Computed values

| formula | symmetry | case | functional | remark | result | lab value |
|---|---|---|---|---|---|---|
| C49 hafnium digermanide | - | (100) face, 9.5 Å thick | WC | doubtful: it includes the strain energy of another functional's geometry | γ_surf 1.8 J/m^2 | - |
| barium hexaboride | No. 221 | neutral Ba vacancy, Ba-rich limit, 56-atom supercell | HSE06 hybrid DFT | doubtful: it includes the strain energy of another functional's geometry | defect formation energy 6.5 eV | - |
| CuPt4 | No. 87 | - | DFT (PBEsol) | without LO-TO splitting | highest phonon wavenumber at q = 0 (without LO–TO splitting) 188 cm⁻¹ | - |
| δ-AuSn | No. 194 | vanadium-for-Au substitution, 1 out of 16 | r²SCAN+rVV10 | doubtful | density of states within about 0.4 eV of the Fermi energy 0.362 states/eV per atom; total spin magnetic moment of the cell 3.525 Bohr magnetons | - |
| Al3Ir2PdZr3 | No. 189 | (10-10) face, 18.5 Å thick | optB88-vdW | - | work function Φ 3.7 eV | - |
| Mn5Si3 | P63/mcm | Fe substituting for Mn (15-fold site), 1 in 20 | SOGGA | - | density of states within about 0.4 eV of the Fermi energy 1.173 states/eV per atom | - |
| ordered W0.5Mo1.5C | No. 3 | - | DFT (PBEsol) | - | density of states within about 0.4 eV of the Fermi energy 0.540 states/eV per atom | - |
| AgF4Mg | No. 14 | neutral Mg-on-Ag antisite, 24 atoms per supercell | DFT (PBEsol) | - | average outward breathing displacement of the defect's nearest neighbours -0.078 Å; largest atomic shift in the host crystal 0.342 Å | - |
| CrV4W3 | No. 123 | - | SevenNet-l3i5 (machine-learned potential) | - | Voigt–Reuss–Hill shear modulus 47.12 GPa; aggregate Young's modulus Y (VRH) 133.1 GPa; c11 310.6 GPa; c12 208.9 GPa; c13 225.4 GPa; c33 348.1 GPa | - |
| Sb2SeTe2 | - | neutral Te-on-Se antisite in a sheet, 20-atom cell | mTASK | doubtful | conduction band minimum below the vacuum level 3.9 eV | - |
| sodium bismuthide | No. 165 | Ge-for-Bi substitution, 1 out of 6 | AM05 | - | total spin magnetic moment of the cell 1.004 Bohr magnetons | - |
| ordered Hf0.5Zr1.5N | No. 38 | (010) face, 11.4 Å thick | HSEsol | - | calculated bandgap 0.0 eV | - |
| ordered Hf0.6Zr0.4Se1.2Te0.8 | No. 156 | - | OFR2 | - | density of states within about 0.4 eV of the Fermi energy 0.226 states/eV per atom | - |
| Y3Rh3In2 | P63/mcm | neutral In-on-Rh antisite, 32-atom cell, from the pure elements | r²SCAN+SOC | doubtful: it includes the strain energy of another functional's geometry | defect formation energy 1.3 eV | - |
| 2H-CuO2Sc | No. 194 | Ga-for-Cu substitution, 1 out of 8 | HSE06 hybrid DFT | - | calculated largest energy gap near the Fermi level 1.840 eV; calculated energy of the lowest unoccupied state relative to the highest occupied state 1.840 eV | undoped CuO2Sc (phase not stated): optical gap 3.3 eV |
| In2ScY2 | No. 127 | (100) face, 3.9 Å thick | DFT (PBEsol) | - | density of states within about 0.2 eV of the Fermi energy 2.017 states/eV per atom | - |
| wolframite-type magnesium tungstate | - | As-for-O substitution (next to 1 W), 1 out of 16 | DD-PBE0 | - | calculated largest energy gap near the Fermi level 2.569 eV; calculated energy of the lowest unoccupied state relative to the highest occupied state 2.569 eV; total spin magnetic moment of the cell 1 Bohr magnetons; highest spin moment of any atom 0.675 Bohr magnetons | undoped MgWO4 (wolframite, monoclinic, P2/c): band gap 4.06 eV |
| BaFeO6I | P312 | (11-20) surface, 7.9 Å film | r²SCAN+rVV10 | not the ground state | magnetic moment per atom 0.4 μ_B/atom | - |
| Co3GaMg2 | No. 166 | - | DFT (PBEsol) | - | density of states within about 0.4 eV of the Fermi energy 0.893 states/eV per atom; degree of spin polarisation around EF -54.68 %; highest spin moment of any atom 1.278 Bohr magnetons | - |
| CrF4Na2 | No. 14 | O-for-F substitution (3-fold site), 1 out of 16 | PBEsol+DMFT | - | maximum long-time d-shell magnetic moment in the paramagnetic phase 3.923 Bohr magnetons; largest equal-time local magnetic moment of any d shell 3.959 Bohr magnetons | - |
| Mg4YAg | Pmma | - | DFT (PBEsol) | - | ΔEf -0.1 eV per atom | - |
| ordered Sc2S2.5Se0.5 | No. 12 | (010) face, 7.4 Å thick | DFT (PBEsol) | - | calculated direct gap Eg,dir 1.437 eV | - |
| CaLa3Ti4O12 | Pm | S substituting for O (site 7 of 8), 1 in 24 | DFT (PBEsol) | - | substitution energy E_sub 4.5 eV | - |
| Y2ZrZn3 | P-3m1 | neutral Zr-on-Y antisite, 36-atom cell | r2SCAN meta-GGA | - | largest atomic shift in the host crystal 0.191 Å | - |